Simulation summary

## ordered BaMg2Sb1.5As0.5 (Cm, #8)
PBEsol results
atomic volume: 30.3 A^3/atom

## AlAs2In2N (I-4m2, #119)
r2SCAN results
calculated E_gap: 0.00 eV

## Sc2CuAu (P4/mmm)
PET-MAD-S 1.6 (machine-learned potential) results
remark: doubtful: the cell and its end members may not have kept one structure
formation energy referenced to the Pm-3m phases of ScAu and ScCu: 5.258 meV atom⁻¹

## TiTaNb2 (P4mm)
LDA (VWN) results
electronic density of states near the Fermi level (within about 0.2 eV): 1.634 states/eV per atom
⟨vF⟩: 3.834 10⁵ m/s

## zircon-type yttrium arsenate (I4_1/amd, #141)
PET-OMAD-S (machine-learned potential) results
atomic volume: 13.2 A^3/atom
experimental value: volume 12.40 Å³/atom (diffraction)

## rock-salt SrS (Fm-3m), +2.4% uniaxial strain along [111]
B3LYP results
calculated E_gap: 4.23 eV
experimental value: unstrained SrS (face-centred cubic, Fm-3m): band gap 4.3 eV

## NaI (Fm-3m)
HSE06@PBE results
calculated E_gap: 4.66 eV
experimental value: band gap 5.9 eV (300 K, Tl-activated scintillator)

## δ-hafnium mononitride, pressurized to 1.5 GPa
PBEsol results
λ: 0.714
electronic mean free path at T = 300 K: 6.156 nm

## β-tin (I4_1/amd, #141), pressurized to 3 GPa
GFN1-xTB (tight binding) results
atomic volume: 21.6 A^3/atom
experimental value: Sn (I41/amd) at ambient pressure: volume 27.05 Å³/atom (diffraction)

## CN2Zr3 (P-3m1, #164)
PBEsol results
formation enthalpy: -1.65 eV atom⁻¹

## PbS4Y3 (Pm-3m, #221)
PBEsol results
atomic volume: 21.7 A^3/atom

## antifluorite lithium selenide, +2% axial strain in the [111] direction
PBEsol results
atomic volume: 17.8 A^3/atom
experimental value: unstrained Li2Se (Fm-3m): volume 18.05 Å³/atom (diffraction)

## AlPb (P4/mmm, #123)
PBE results
remark: doubtful
electronic density of states near the Fermi level (within about 0.4 eV): 0.552 states/eV per atom

## lithium carbodiimide (I4/mmm, #139), (001) plane strained biaxially by +1.5%
HSE06 results
calculated lowest direct band-gap energy E_dir: 4.876 eV

## AlCu (Pmmn, #59), at the lattice parameters of AgAl
r2SCAN results
electronic density of states near the Fermi level (within about 0.2 eV): 0.313 states/eV per atom
⟨vF⟩: 8.215 10⁵ m/s
intraband plasma frequency ωp (isotropic average): 7.001 eV
ρ0λ averaged over transport directions: 10.83 10⁻¹⁶ Ω m²

## Al2AsGaP2 (P3m1, #156)
PBE0 results
calculated E_gap: 2.81 eV